Simulation summary

Compound, Space group, Case, Functional, Remark, Result, observed
Sc2In2AlN5, C2/m, "[010] axis strained by +1.5%, remaining dimensions unchanged", GGA-PBE, -, conduction-band effective mass 0.54 m_0, -
TiSn2S6, -, "free-standing 2D crystal, biaxial in-plane strain ε = +2.25%", HSE, -, theoretical minimum direct band gap 1.851 eV, -
wurtzite AlSb, P63mc, -, AM05, -, hole conductivity effective mass (directional harmonic mean) 0.223 m_0, "AlSb (zincblende, F-43m): hole mass = 0.4 m_e (300 K)"
CsLaTe2, R-3m, -, MACE-MPA-0+D3(BJ) (machine-learned potential), -, cell volume per atom 43 Å3/atom, -
RuCoNiSi6, I4mm, -, SevenNet-0 (machine-learned potential), -, frequency of the lowest Γ-point optical mode (negative values denote imaginary frequencies) 58.27 cm-1, -
InB5N6, P-62m, at 6 GPa, HSE06@PBE, -, theoretical minimum direct band gap 3.022 eV, -
CrFeCoCu, F-43m, -, r²SCAN, -, net magnetic moment μ 1.9 μ_B/atom, -
rock salt calcium sulfide, Fm-3m, -, GGA-PBEsol, -, heat of formation -2.2 eV atom⁻¹, formation enthalpy = -480 kJ/mol (298 K)
AuAlTeSe, Pmm2, at 6 GPa, PBE+D3(BJ), doubtful, minimum first-shell distance around Te 2.704 Å, -
SnOHCl, Pmm2, on the lattice of TiOHCl, LDA, -, "near-Fermi-level density of states (DOS, window half-width ≈ 0.2 eV) 0.051 states/eV per atom", -
hexagonal perovskite cesium magnesium chloride, -, +1% biaxial strain parallel to (0001), LDA, -, theoretical minimum direct band gap 5.267 eV, unstrained CsMgCl3 (P63/mmc): band gap = 8.5 eV
alpha-silicon nitride, P31c, uniaxial strain ε = -1.6% along [11-20], GGA-PBE, -, "strain energy Es 2.953 meV per atom; uniaxial stress (+ tensile, − compressive) -5.397 GPa", -
zinc blende SiGe, -, -, HSEsol, -, theoretical minimum direct band gap 2.072 eV, -
HfIr2NiSi4, Pm, -, GGA-PBE, -, minimum first-shell distance around Hf 2.629 Å; longest Hf–X distance (X = first-shell neighbor) 3.209 Å, -
Pb2SnZr3O9, P-3m1, -, SevenNet-0 (machine-learned potential), -, heat of formation -2.4 eV atom⁻¹, -
bismuth ferrite (BiFeO3), R3c, -, PET-OMat-S (machine-learned potential), not the ground state, cell volume per atom 13 Å3/atom, "volume = 12.46 Å³/atom (298 K, diffraction)"
Si6Ge5C, Cm, +5.4% shear strain between [001] and [010], SevenNet-0 (machine-learned potential), -, strain energy Es 5.213 meV per atom; stress in shear 1.581 GPa, -
Ca3BiVO7, I4mm, -, GGA-PBE, doubtful, maximum site-projected spin moment 0.930 μ_B, -
Cd3Hg2Zn2Te7, R3m, +2.25% biaxial strain parallel to (0001), CHGNet 0.3.0 (machine-learned potential), -, strain energy Es 1.652 meV per atom; mean in-plane stress (negative in compression) 0.397 GPa, -
Mg4GeSiO8, P3m1, uniaxial strain ε = -0.8% along [0001], rigid-ion Morse (force field), -, cell volume per atom 11 Å3/atom, -
W5Co, Cmmm, at 7.5 GPa, RPBE, -, net magnetic moment μ 0.3 μ_B/atom, -
FeCo4Ni3, P-4m2, -, MACE-MPA-0 (machine-learned potential), without LO-TO splitting, ω_max(Γ) 247 cm-1, -
α-germanium telluride, R3m, at 4.5 GPa, r²SCAN, -, cell volume per atom 25 Å3/atom, GeTe (Fm-3m) at ambient pressure: volume = 26.81 Å³/atom (diffraction)
PdAg2, Immm, at 3 GPa, PET-OMAD-S (machine-learned potential), -, cell volume per atom 16 Å3/atom, -